Simulation summary

HSE06+D3 gives AgBS2 in C2/c (-3% biaxial strain in the (001) plane) a cell parameter a of 7.286 Å, a cell length b of 8.840 Å, a unit-cell parameter c of 5.205 Å, a density ρ of 3.984 g/cm^3, a mean nearest-neighbour distance of 2.021 Å and a shortest Ag–neighbor distance in the first coordination shell of 2.386 Å. r²SCAN predicts that AlIn5N6 in P3m1 has a cell parameter a of 3.470 Å, a unit-cell parameter c of 16.93 Å, a density ρ of 6.441 g/cm^3 and a mean nearest-neighbour distance of 2.087 Å. r²SCAN predicts that MgMoN2 in P63/mmc (-0.8% uniaxial strain along [11-20]) has a cell parameter a of 2.910 Å, a unit-cell parameter c of 10.53 Å, a density ρ of 6.410 g/cm^3, a mean nearest-neighbour distance of 2.121 Å, a shortest N–neighbor distance in the first coordination shell of 2.114 Å and a first-shell N bond distance (max.) of 2.151 Å. As measured, unstrained MgMoN2 (P63/mmc) has a = 2.924 Å (powder XRD). r²SCAN predicts that CuGaNiPd in I-4m2 has a cell parameter a of 3.853 Å, a unit-cell parameter c of 6.778 Å, a density ρ of 9.850 g/cm^3 and a mean nearest-neighbour distance of 2.566 Å. r²SCAN predicts that Bi2O2Te in I4/mmm ([001] axis strained uniaxially by +3%) has a cell parameter a of 3.965 Å, a unit-cell parameter c of 13.18 Å, a density ρ of 9.262 g/cm^3, a mean nearest-neighbour distance of 2.568 Å, a shortest Bi–neighbor distance in the first coordination shell of 2.343 Å and a first-shell Bi bond distance (max.) of 2.343 Å. In experiments on unstrained Bi2O2Te (tetragonal layered, I4/mmm), a = 3.98, c = 12.7 Å. rVV10 predicts that Ga2NiS4 in C2/m has a cell parameter a of 6.361 Å, a cell length b of 3.671 Å, a unit-cell parameter c of 12.06 Å, a density ρ of 3.848 g/cm^3, a mean nearest-neighbour distance of 2.304 Å and a β (conventional cell) of 90.04 degrees. r²SCAN gives STi3 in Cmcm a cell parameter a of 3.342 Å, a cell length b of 9.342 Å, a unit-cell parameter c of 7.687 Å, a density ρ of 4.861 g/cm^3 and a mean nearest-neighbour distance of 2.491 Å. r²SCAN+D3(BJ) gives MoO4S4W3 in Pm ([100] axis strained uniaxially by -2%) a cell parameter a of 4.993 Å, a cell length b of 3.003 Å, a unit-cell parameter c of 11.61 Å, a density ρ of 8.013 g/cm^3, a mean nearest-neighbour distance of 2.130 Å and a shortest W–neighbor distance in the first coordination shell of 1.978 Å. r²SCAN predicts that Al2AsGaInSb3 in Pm has a cell parameter a of 7.519 Å, a cell length b of 4.333 Å, a unit-cell parameter c of 7.530 Å, a density ρ of 4.871 g/cm^3, a mean nearest-neighbour distance of 2.592 Å and a β (conventional cell) of 109.4 degrees. r²SCAN gives BaAl2Se2Te2 in Cccm (-1% uniaxial strain along [100]) a cell parameter a of 6.455 Å, a cell length b of 11.94 Å, a unit-cell parameter c of 11.95 Å, a density ρ of 4.361 g/cm^3, a mean nearest-neighbour distance of 2.622 Å and a shortest Ba–neighbor distance in the first coordination shell of 3.529 Å. r²SCAN gives LiO8 in C2 (under biaxial strain of -1.6% in the (001) plane) a cell parameter a of 7.600 Å, a cell length b of 5.916 Å, a unit-cell parameter c of 4.978 Å, a density ρ of 2.524 g/cm^3 and an εzz (z normal to the (001) plane) of 0.398 %. r²SCAN+D3(BJ) predicts that BiInS6Sb2 in Cm (under an applied pressure of 2 GPa) has a cell parameter a of 18.01 Å, a cell length b of 3.852 Å, a unit-cell parameter c of 6.759 Å, a density ρ of 5.421 g/cm^3, a mean nearest-neighbour distance of 2.607 Å and a shortest S–neighbor distance in the first coordination shell of 2.492 Å.